First-principles data

crystal	space group	system	experimental value	theory	V/N [Å^3/atom]
ScSeCl	Pmmn	-	-	r²SCAN+D3(BJ)	24.6
tetragonal calcium tin oxide	I4/mcm	-	CaSnO3 (Pm-3m): volume = 10.97 Å³/atom (diffraction)	AM05	12.8
rhombohedral Ga$_2$B$_2$P$_3$Sb	R3m	(0001)-plane biaxial strain: +4.5%	-	DFT-PBEsol	18.7
monoclinic lanthanum copper oxide (La$_4$CuO$_7$)	C2/m	uniaxial [100] strain of +1.6%	-	DFT-PBEsol	14.8
tetragonal ordered Sr$_{0.5}$Ca$_{0.5}$F$_2$	P4/mmm	(001)-plane biaxial strain: -1%	-	PET-OMAD-S (machine-learned potential)	14.4
cubic NaSrHfNbO$_6$	F-43m	-	-	MACE-MPA-0+D3(BJ) (machine-learned potential)	13.4
triclinic C$_{15}$H$_{30}$InN$_3$O$_3$S$_3$	P-1	at p = 1.5 GPa	-	rVV10	8.9
tetragonal magnesium tin oxide (MgSn$_5$O$_6$)	P4mm	-	-	r²SCAN+rVV10	17.3
monoclinic zirconium nickel platinum germanide (Zr$_4$NiPt$_3$Ge$_4$)	Pm	uniaxial [010] strain of +3%	-	DFT-r2SCAN	16.9
monoclinic Cs$_2$H$_2$Te	C2/c	(010)-plane biaxial strain: -1%	-	DFT-HSE06	35.6
orthorhombic barium gallium germanide (Ba$_3$Ga$_2$Ge$_2$)	Immm	-	-	PET-OMat-S (machine-learned potential)	32.0
Mg4WTe3O16	C2	-1% biaxial strain in the (001) plane	-	PET-OMAD-S+D3(BJ) (machine-learned potential)	11.0